When MgHgZnTe3 in #44 (+1% uniaxial strain along [010]) is calculated with PBEsol, the longest distance from Zn to its first shell of neighbours is 2.667 Å and the mean transverse strain is -0.333 %. We ran r²SCAN on yttrium metaborate in #72 (-1.2% biaxial strain in the (100) plane) and found that its mean electron effective mass is 0.93 electron masses. We ran LAK on barium aluminum tantalate in #225 (remark: doubtful) and found that its hole mass (harmonic mean over directions) is 1.248 m_e. We ran PBE on In3P2As in #156 and found that its bulk modulus is 52 GPa. We ran r²SCAN on ordered Ge0.2Si0.8C in #82 and found that its theoretical band gap is 1.8 eV. When MnNiCo6 in P4/mmm is calculated with MEAM (force field), the volume is 11 Å³ per atom. We ran PBEsol on MgZn2O3 in #44 (+0.8% biaxial strain in the (001) plane) and found that its longest distance from Mg to its first shell of neighbours is 1.973 Å. We ran LDA on IrPtCu9Al in #44 (-3% biaxial strain in the (001) plane) and found that its lattice constant a is 3.552 Å, its lattice constant b is 6.997 Å, its lattice constant c is 11.24 Å, its density is 11.72 g/cm³, its mean distance to the nearest neighbour is 2.484 Å and its shortest distance from Pt to its first shell of neighbours is 2.523 Å. When BN in P-6m2 (-1.6% biaxial strain in the (0001) plane) is calculated with LDA, the volume is 8 Å³ per atom. Experiment gives unstrained BN (F-43m) a volume of 5.91 Å³/atom (diffraction). We ran PBE on YScAlInN4 in Cm (-2.4% uniaxial strain along [001]) and found that its mean electron effective mass is 0.43 electron masses. When Cu2GaScO4 in P-3m1 is calculated with PBEsol (remark: doubtful), the hole mass (harmonic mean over directions) is 1.044 m_e. When NbW2MoSe8 in #44 (+2.25% biaxial strain in the (010) plane) is calculated with PBE+D3(BJ) (remark: doubtful), the density of states within about 0.4 eV of the Fermi level is 0.270 states/eV per atom.